Simulation summary

CaTi2O4-type magnesium aluminum oxide, Sb substituting for Mg, 1 in 10 / HSE06 / substitution energy E_sub 9.4 eV
monoclinic copper germanate (CuGeO3) (#14), (010) surface plane, 6.8 Å film / HSE06 / surface energy σ 0.9 J m⁻²
tetragonal Ba2Sr2Pd (#123), neutral N interstitial, 30-atom cell, from the pure elements / PET-OMat-S (machine-learned potential) / ΔEf -1.0 eV
rock-salt CdTe (Fm-3m) / LAK / volume per atom 30 Å3/atom [expt.: CdTe (F-43m): volume = 34.01 Å³/atom (diffraction)]
monoclinic BeTlCl3(110) (#12), 20.4 Å film / r²SCAN / theoretical band gap 4.7 eV
triclinic ScGeSbTe4 (#1), neutral missing Te atom (next to 2 Ge and 3 Sb), 28-atom cell, from the pure elements / PET-MAD-S 1.6 (machine-learned potential) / ΔEf 1.2 eV
Pt5Cu (C2/m), (100) surface, 5.8 Å film / HSE06 (remark: doubtful: it includes the strain energy of another functional's geometry) / surface energy σ 1.9 J m⁻²
Cu2Ni5 (C2/m) / PBEsol / magnetization M 0.3 μB per atom
orthorhombic strontium lutetium oxide (SrLu2O4) (#63), neutral Kr interstitial, 28-atom cell, from the pure elements / PBEsol+D3(BJ) (remark: doubtful: it includes the strain energy of another functional's geometry) / ΔEf 6.3 eV
monoclinic nickel pyrovanadate (Ni2V2O7) (#15) / HSEsol (remark: not the ground state) / electron effective mass 1.81 m_0
hexagonal La2Pd3Zn6(10-10) (#189), 13.2 Å film / r²SCAN / mean nearest-neighbour (NN) spacing 2.646 Å / slab thickness d between the centres of the outermost atoms 11.75 Å / shortest interatomic distance d_min 2.499 Å
tetragonal TaPd2Cu (#123) / r²SCAN+SOC / formation energy -0.3 eV/atom
tetragonal Zr3Pd2Zn (#99) / PBEsol / electronic DOS in a window of about ±0.4 eV centered on the Fermi energy 0.804 states/eV per atom
B-type scandium(III) oxide (#12) / HSE06 / theoretical largest Eg near the Fermi energy 5.240 eV / theoretical electronic gap between occupied and empty levels 5.240 eV [expt.: Sc2O3 (cubic, Ia-3): band gap = 6.0 eV]
Co2HfSi2 (I4/mmm), Nb substituting for Si, 1 in 10 / HSE06 / substitution energy E_sub 4.2 eV
tetragonal IrCoPtAl(110) (#99), 3.9 Å film / PBEsol+DMFT / theoretical band gap 0.0 eV